Crystal  Symmetry  Case  measured  Theory  Remark  Result
Ta2Zn3Al3  Pmmm  -  -  AM05  -  density of states within about 0.2 eV of the Fermi level 0.328 states/eV per atom
zinc blende Sn0.5Ge0.5  -  -  -  r2SCAN  -  longitudinal speed of sound in a polycrystal 4.316 km/s; transverse speed of sound in a polycrystal 2.560 km/s; elastic Debye temperature 275.4 K
HgCr2O4  I41/amd  -3% biaxial strain in the (100) plane  -  PBEsol+DMFT  -  largest lasting moment of a d shell in the paramagnet 2.935 μB; largest instantaneous moment of a d shell 3.069 μB
NbIr2Al  Fm-3m  -  -  SOGGA  -  formation energy -0.5 eV per atom
InSiTe3  -  2D sheet, under an in-plane biaxial strain of +1.5%  -  PBEsol  -  hole mass (harmonic mean over directions) 0.327 m_e; energy relative to the unstrained cell 3.973 meV/atom; mean in-plane stress, positive in tension 0.972 N/m
CuCN2  R-3m, #166  -3% [0001] uniaxial strain  unstrained CuCN2 (Cmcm): volume 10.86 Å³/atom (diffraction)  MACE-MPA-0 (machine-learned potential)  -  volume 10 Å³ per atom
ullmannite-type IrBiSe  -  -1.6% [111] uniaxial strain  -  LDA  -  calculated smallest direct gap 1.032 eV
CuCo5  Cmmm  +2.25% biaxial strain in the (100) plane  -  MVS  -  density of states within about 0.2 eV of the Fermi level 0.888 states/eV per atom; spin polarisation near the Fermi level -72.03 %; largest spin moment on one atom 1.983 μB
Sc4AuAg2Al  R-3m, #166  -  -  r2SCAN  -  bulk modulus 94 GPa
Sc5IrGa2  I4/mmm  -  -  optB88-vdW  -  density of states within about 0.2 eV of the Fermi level 0.986 states/eV per atom
Sc4C2SbAs  P-6m2, #187  +1% (11-20) biaxial strain  -  PET-MAD-S 1.6 (machine-learned potential)  -  energy relative to the unstrained cell 1.899 meV/atom; mean in-plane stress, positive in tension 1.730 GPa
NaBiSn2O6  C2/m  -  -  HSE06  -  formation energy -1.4 eV per atom
Pb2CdSnSe4  R-3m, #166  -  -  WC  doubtful: it includes the strain energy of another functional's geometry  formation energy -0.5 eV per atom
Zr2SiGe3  C2  -  -  OFR2  doubtful: it includes the strain energy of another functional's geometry  formation energy -0.5 eV per atom
MnCoLi2  P4/mmm, #123  -  -  PET-OMat-S (machine-learned potential)  -  formation energy 0.3 eV per atom
VMnCo6  P-6m2, #187  -  -  HSE06  doubtful: it includes the strain energy of another functional's geometry  formation energy 0.9 eV per atom